First-principles data

Zr4C2ON (space group P2/m) | DFT (r2SCAN) | volume: 13 Å³ per atom
FeLi2O3 (space group C2) | r2SCAN+U | mean electron effective mass: 9.20 electron masses
Tl5IBr4 (space group I4/mmm) | r2SCAN+rVV10 | band centre from the valence band top (filled shells, Br 4p): -2.42 eV
Co3V2O8 (space group Cmc21) | r2SCAN+U | gap slope with pressure: -28.2 meV/GPa | calculated gap slope with log volume: 3.70 eV | calculated least direct gap slope with log volume: 2.99 eV | log moment slope with log volume: -0.01 | hydrostatic bulk modulus: 131 GPa [measured: Co3V2O8 (Cmce): bulk modulus 127 GPa (powder, high-pressure XRD to 9.3 GPa)]
C7H5NdO7S (space group P-1) | r2SCAN+rVV10 | electron density of states mass: 12 m_e | effective density of conduction states at 300 K: 1e+21 per cm³ | distance to the next conduction band: 0.01 eV | hole mass: 10 m_e | hole density of states mass: 7.2 m_e | effective density of valence states at 300 K: 4.8e+20 per cm³
Au5AgSi (space group P4/mmm) | DFT (r2SCAN) | absorption of a small sphere in water (400 to 700 nm): 27 μm²/μm³ | absorption of a small sphere in water (700 to 1350 nm): 2.4 μm²/μm³
Sc4HfNi5 (space group P4/mmm) | DFT (r2SCAN) | states at the Fermi level: 0.69 per eV per atom
PtCoLa4 (space group C2/c) | DFT (r2SCAN) | permittivity at 633 nm (ε1): 2.4 | permittivity at 633 nm (ε2): 16
TiMoPt2 (space group P4/mmm) | DFT (r2SCAN) | electrons per atom (filled shells, Ti 3d): 2.8 | band centre from the Fermi level (filled shells, Ti 3d): -2.14 eV | electrons per atom (filled shells, Mo 4d): 5.3 | band centre from the Fermi level (filled shells, Mo 4d): -2.45 eV | electrons per atom (filled shells, Pt 5d): 8.8 | band centre from the Fermi level (filled shells, Pt 5d): -4.28 eV
Ga2GeV12S24 (space group Imm2) | DFT (r2SCAN) | hole mass (along a): 2.4 m_e | hole mass (along c): 6.3 m_e | hole mass (along b): 8.2 m_e
IrTa7 (space group Pm-3), iridium-193 Mössbauer spectra | DFT (r2SCAN) | isomer shift against Ir metal (Ir): 1.25 mm/s | quadrupole splitting (Ir): 0.00 mm/s
ZnY5Si2 (space group I4/mcm) | DFT (r2SCAN) | resistivity times mean free path along worst axis: 52.4 ×10⁻¹⁶ Ω m²